Calculated properties

DFT-LDA gives Cd1 Mg3 S1 Se2 Te1 (Cm) a calculated E$_g$^dir of 1.433 eV. evGW0@r2SCAN gives I5 Li1 Na4 (Immm) a calculated E$_g$^dir of 6.158 eV. DFT-LDA predicts that As1 Ba1 O6 Sb1 (P312) (P = 16 GPa) has a calculated E$_g$^dir of 3.895 eV. r2SCAN+rVV10 predicts that Pb1 S2 Sn1 (P6$_3$mc) has a calculated E$_g$^dir of 1.713 eV. DFT-LDA gives Al2 As3 In3 P2 (R3m) (-1% biaxial strain parallel to (0001)) a calculated E$_g$^dir of 0.296 eV. HSE06 hybrid DFT predicts that Ga1 N3 Sc2 (I4/mmm) (P = 9 GPa) has a calculated E$_g$^dir of 1.500 eV. v2-sregTM predicts that Be7 Cd1 S5 Se3 (P3m1) (+1.5% biaxial strain parallel to (0001)) has a calculated E$_g$^dir of 2.355 eV. DD-RSH-CAM predicts that magnesium carbodiimide (I$\bar{4}$2d) has a calculated E$_g$^dir of 7.617 eV. HSE06 hybrid DFT gives Ga2 In3 P4 Sb1 (Cm) (applied [100]–[010] shear of +1.5%) a calculated E$_g$^dir of 1.173 eV, an elastic strain energy of 0.535 meV/atom and a shear stress component of 0.455 GPa. HSE06 hybrid DFT predicts that Br2 Cl2 Li2 Mg1 (Cmmm) has a calculated E$_g$^dir of 6.283 eV, a G$_H$ of 11.65 GPa, an E$_{Hill}$ of 30.05 GPa, a ν$_H$ of 0.290, a longitudinal wave speed c$_L$ in a polycrystal of 3.658 km s⁻¹ and a v$_t$ (polycrystal) of 1.990 km s⁻¹. LAK gives Cd3 S2 Se1 (Pmn2$_1$) a calculated E$_g$^dir of 1.522 eV. Experimentally, GaS (3-layer polytype, R-3m) has a band gap of 2.55 eV (film, room-temperature photoluminescence). rev-vdW-DF2 predicts that gallium monosulfide (R$\bar{3}$m) has a calculated E$_g$^dir of 1.307 eV. evGW@r2SCAN predicts that RbAlSe2 (I4/mcm) has a calculated E$_g$^dir of 4.996 eV. vdW-DF2 gives Al2PbBr6 (R3) (on the lattice of Ga2PbBr6) a calculated E$_g$^dir of 2.317 eV. evGW@r2SCAN gives KTaAs2 (I-42d) a calculated E$_g$^dir of 1.340 eV. HSE06 hybrid DFT gives rock-salt BaTe (Fm-3m) (-0.75% biaxial strain in the (001) plane) a calculated E$_g$^dir of 2.719 eV. HSE06 hybrid DFT gives As1 Ir1 Te1 (Pmn2$_1$) (-2% biaxial strain parallel to (100)) a calculated E$_g$^dir of 2.042 eV, an elastic strain energy of 16.14 meV/atom and a mean in-plane stress (negative in compression) of -6.583 GPa. vdW-DF-C09 gives Ir1 Li1 Pb1 Zr1 (F$\bar{4}$3m) (lattice fixed to that of LiZrIrSn) a calculated E$_g$^dir of 1.937 eV. As measured, Mg1 O3 Zn2 (alloy, P63mc) has a band gap of 3.99 eV (film, optical transmission). WC gives Mg1 O3 Zn2 (I4/mmm) (+2.25% biaxial strain parallel to (001), zero out-of-plane strain) a calculated E$_g$^dir of 2.334 eV. DD-PBE0 predicts that Ga1 O2 S1 Sb1 (P4mm) has a calculated E$_g$^dir of 3.196 eV. r2SCAN meta-GGA gives C6 Ge1 Si5 (P3m1) a calculated E$_g$^dir of 3.504 eV. HSE06 hybrid DFT gives Hg1 Na2 Se2 (I4/mmm) (-1.6% biaxial strain parallel to (001)) a calculated E$_g$^dir of 2.269 eV. evGW0@r2SCAN gives AlPbO3 (P-31m) a calculated E$_g$^dir of 1.115 eV. mTASK gives Ga3BP4 (R3m) a calculated E$_g$^dir of 1.520 eV.